{"formula": "Sc3AlN4", "sg": "R-3m", "case": "(11-20) surface, 7.8 Å film", "xc": "SCAN", "electron affinity [eV]": 2.9}
{"formula": "barium yttrium tantalate (1 1 0)", "sg": "Fm-3m", "case": "8.9 Å thick film", "xc": "PBE0@PBE", "electron affinity [eV]": 2.4}
{"formula": "wurtzite gallium monophosphide (10-10)", "case": "9.9 Å thick film", "experiment": "GaP (cubic, F-43m): electron affinity = 4 eV", "xc": "DFT-PBE", "electron affinity [eV]": 3.8}
{"formula": "GeSiO4 (1 1 0)", "sg": "I41md", "case": "4.3 Å thick film", "xc": "RPBE", "electron affinity [eV]": 5.7}
{"formula": "GaSe", "sg": "P-6m2", "case": "sheet, 4 layers", "experiment": "GaSe (phase not stated): electron affinity = 3.35 eV", "xc": "PBE+D3(BJ)", "electron affinity [eV]": 4.1}
{"formula": "GeSb2Se2Te2", "sg": "R3m", "case": "sheet, 1 layer", "xc": "rev-vdW-DF2", "remark": "doubtful", "electron affinity [eV]": 4.3}
{"formula": "CaMg2Sb2", "case": "film, in (0001) orientation,, film thickness ~8 Å", "xc": "HSE06@PBE", "electron affinity [eV]": 2.1}
{"formula": "GaAlO3 (10-11)", "sg": "R-3", "case": "8.1 Å thick film", "xc": "DFT-PBEsol", "electron affinity [eV]": 4.5}
{"formula": "Ge4Si3C (11-20)", "sg": "P3m1", "case": "9.4 Å thick film", "xc": "DFT-r2SCAN", "electron affinity [eV]": 4.6}
{"formula": "CsCNO", "sg": "Pnma", "case": "(100) surface, 7.8 Å film", "xc": "DFT-PBE", "electron affinity [eV]": 0.7}
{"formula": "W2S3Se", "sg": "Cm", "case": "sheet, 2 layers", "xc": "DFT (LDA)", "remark": "doubtful", "electron affinity [eV]": 4.1}
{"formula": "In5P2As3 (11-20)", "sg": "R3m", "case": "6.5 Å thick film", "xc": "DFT-PBE", "electron affinity [eV]": 4.4}
{"formula": "Ga3PAs2", "sg": "Imm2", "case": "(010) surface, 18.0 Å film", "xc": "DFT-PBE", "electron affinity [eV]": 4.0}
{"formula": "alpha-germanium(II) telluride (11-20)", "sg": "R3m", "case": "4.2 Å thick film", "experiment": "GeTe (R3m): electron affinity = 4.2 eV (2e+20 carriers per cm³, from Al-Al2O3-GeTe junction, tunnelling)", "xc": "DFT-r2SCAN", "electron affinity [eV]": 4.1}
{"formula": "In2AlSb3 (11-20)", "sg": "P3m1", "case": "6.8 Å thick film", "xc": "DFT (LDA)", "electron affinity [eV]": 4.7}
{"formula": "MgCdS2", "sg": "P3m1", "case": "(11-20) surface, 8.2 Å film", "xc": "PBE+D3(BJ)", "electron affinity [eV]": 3.8}
{"formula": "NaZnP", "sg": "P4/nmm", "case": "(100) surface, 8.0 Å film", "xc": "PBE+D3", "electron affinity [eV]": 2.6}
{"formula": "In3AlAs4", "sg": "Cm", "case": "(010) surface, 8.4 Å film", "xc": "DFT (LDA)", "electron affinity [eV]": 4.2}
{"formula": "orthorhombic molybdic oxide", "case": "atomically thin sheet, 1 layer thick", "experiment": "MoO3 (Pnma): electron affinity = 6.4 eV", "xc": "r2SCAN+rVV10", "electron affinity [eV]": 6.9}
{"formula": "wurtzite zinc monoxide (10-10)", "sg": "P63mc", "case": "5.6 Å thick film", "experiment": "electron affinity = 4.6 eV ((10-10) face)", "xc": "DFT (LDA)", "electron affinity [eV]": 4.9}
{"formula": "Ga2SeS", "sg": "P63mc", "case": "atomically thin sheet, 1 layer thick", "xc": "HSE06@PBE", "remark": "doubtful", "electron affinity [eV]": 3.3}
{"formula": "ScGaAlN3 (1 1 0)", "sg": "I4mm", "case": "6.5 Å thick film", "xc": "DFT (LDA)", "electron affinity [eV]": 3.0}
{"formula": "MoSeTe", "sg": "P63mc", "case": "atomically thin sheet, 1 layer thick", "xc": "rSCAN", "remark": "doubtful", "electron affinity [eV]": 3.5}
{"formula": "Ge2TeSe", "case": "atomically thin sheet", "xc": "DFT-PBE", "electron affinity [eV]": 3.4}
{"formula": "4H-Ge", "sg": "P63/mmc", "case": "(0001) surface, 20.0 Å film, hydrogen-capped", "xc": "MS2", "electron affinity [eV]": 4.2}
{"formula": "Sc4O3Se2S (1 0 0)", "sg": "C2", "case": "17.5 Å thick film", "xc": "DFT-PBE", "remark": "doubtful: the cells may differ in a second way, such as a distortion that only some of them made, so their differences needn't come from the stated change", "electron affinity [eV]": 3.3}
{"formula": "A-type lanthanum(III) oxide (0001)", "case": "12.1 Å thick film", "experiment": "La2O3 (P-3m1): electron affinity = 1.9 eV", "xc": "DFT-PBE", "electron affinity [eV]": 1.4}
{"formula": "PbSnO2", "sg": "P4/nmm", "case": "atomically thin sheet, 1 layer thick", "xc": "revPBE+D3(BJ)", "remark": "doubtful", "electron affinity [eV]": 1.4}
{"formula": "Pb4SSe3", "sg": "P4/mmm", "case": "(110) surface, 15.1 Å film", "xc": "r2SCAN+rVV10", "electron affinity [eV]": 3.6}
{"formula": "YScN2", "case": "film, in (110) orientation,, ~10 Å slab cut parallel to the {100} planes of the cubic parent structure", "xc": "DFT-PBEsol", "electron affinity [eV]": 3.2}
{"formula": "Al2NP (11-20)", "sg": "R3m", "case": "5.2 Å thick film", "xc": "DFT-PBE", "electron affinity [eV]": 4.4}
{"formula": "rock-salt CsCl", "sg": "Fm-3m", "case": "(001) surface, 14.2 Å film", "xc": "DFT-HSE06", "electron affinity [eV]": 1.0}